First-principles data

LiTlZrF6 (P312), +3% biaxial strain parallel to (0001), zero out-of-plane strain by LAK => calculated minimum direct band gap 6.054 eV
Zr3S5Se (Cm) by rVV10 => calculated minimum direct band gap 0.826 eV
CsAg2I3 (Immm) by HSE06 => calculated minimum direct band gap 3.158 eV
Mg2SiO4 (P-3m1), +1.2% uniaxial strain along [1-100] by r²SCAN => calculated minimum direct band gap 5.589 eV; vs observed: unstrained Mg2SiO4 (forsterite, Pnma): band gap = 8.4 eV (single crystal)
WAlO4 (C2/m), (001)-plane biaxial strain: +2% by HSE06 => calculated minimum direct band gap 2.362 eV, ΔE vs. the undeformed cell 10.84 meV/atom, mean in-plane stress (negative in compression) 8.723 GPa
ordered SrAs0.25P2.75 (P1) by DSH => calculated minimum direct band gap 2.288 eV
ZnAl2Se4 (I-42m), (110)-plane biaxial strain: -2% by HISS => calculated minimum direct band gap 3.326 eV, ΔE vs. the undeformed cell 6.925 meV/atom, mean in-plane stress (negative in compression) -2.406 GPa; vs observed: ZnAl2Se4 (I-4): band gap = 3.52 eV (at 13 K, by optical spectroscopy, on a single crystal)
ordered Mg0.5Zn0.5GeAs2 (I-4) by HISS => calculated minimum direct band gap 1.610 eV, directional harmonic mean hole mass ⟨1/mh*⟩⁻¹ 0.191 m_e